1. Ca2MnSe3 [Cmcm], without spin polarization: HSE12s (remark: doubtful: it includes the strain energy of another functional's geometry) energy relative to the FM-initialized state 5159 meV per Mn atom
2. AsCs2PSr2 [P4mm], -1.5% equibiaxial strain in (001): HSE atomic volume 39.6 Å^3/atom
3. ErOF [R-3m]: DFT-LDA magnetic moment per atom 1.00 μB per atom
4. C5MoSi2Ta2 [P3m1], P3m1 chemical order, 36% hetero-pairs: r²SCAN crystal density 7.703 g/cm³, ⟨dNN⟩ 1.969 Å, lattice parameter along the a axis 3.226 Å, unit-cell parameter c 27.46 Å
5. C5H16N2O10P2 [P-1], at 2 gigapascals: optPBE-vdW (remark: doubtful: the cell isn't fully relaxed) atomic volume 8.3 Å^3/atom [observed: C5H16N2O10P2 (P-1) at ambient pressure: volume = 8.76 Å³/atom (193 K, diffraction)]
6. Nb2MoS2Se4 [P3m1]: GFN1-xTB (tight binding) (remark: doubtful: it relaxed to a cell whose proportions differ from the given one's by over 8%) calculated band gap 0.00 eV
7. CH3GeNO [Pnma], at 2 GPa: rVV10 atomic volume 11.1 Å^3/atom
8. Cl7FeW [P1]: PET-OMat-S+D3(BJ) (machine-learned potential) E_form -1.05 eV per atom
9. Mo3S4Se2 [Cm], at 2 gigapascals: GW (G0W0 from HSE06) calculated smallest valence-to-conduction band gap at the same k-point 1.690 eV
10. GaSTeTl [P3m1], +2% equibiaxial strain in (0001): r2SCAN+D4 DOS near EF (about ±0.2 eV) 0.069 states/eV per atom
11. hexagonal PtSn: DFT-LDA B0 161 GPa
12. Co3Ta [R-3m]: GGA-PBEsol E_form -0.28 eV per atom
13. FeCo8 [I4/mmm]: r²SCAN DOS near EF (about ±0.2 eV) 0.686 states/eV per atom, spin polarization near EF -63.14 %, maximum site-projected spin moment 2.886 μ_B
14. C3H9ClSn [P2_1/m], at 2 gigapascals: PBEsol+D3(BJ) calculated band gap 4.78 eV
15. Al2GeSe [I-42d], at 4 GPa: SCAN0 calculated smallest valence-to-conduction band gap at the same k-point 2.729 eV
16. MnPt2Ga [Fm-3m]: HSE DOS near EF (about ±0.2 eV) 0.351 states/eV per atom, spin polarization near EF -15.37 %, maximum site-projected spin moment 4.246 μ_B
17. AlCoMnTa [F-43m], +2.4% equibiaxial strain in (110): HSE atomic volume 13.2 Å^3/atom
18. Ag3Cu2Lu6Zn [I4mm]: r²SCAN (remark: without LO-TO splitting) highest optical phonon frequency at Γ 135 cm^-1
19. Ag2Cu5 [R-3m]: r2SCAN+D4 atomic volume 13.1 Å^3/atom
20. Fe3Nb [Pm-3m], at the lattice parameters of VFe3: MS-B86bl magnetic moment per atom 0.66 μB per atom
21. CuIn2Ni2 [P-3m1], -3% equibiaxial strain in (0001): MACE-MPA-0 (machine-learned potential) strain energy Es 15.63 meV/atom, average in-plane stress (tensile positive) -5.100 GPa
22. As5Ga6Sb [P3m1]: MACE-MPA-0+D3(BJ) (machine-learned potential) lowest zone-center optical phonon frequency (negative if imaginary) 33.53 cm^-1
23. Co4NiPd [P3m1]: SCAN+rVV10 (remark: doubtful: it includes the strain energy of another functional's geometry) E_form 0.04 eV per atom
24. LuTaSe4 [P2/c]: MS1 calculated band gap 0.70 eV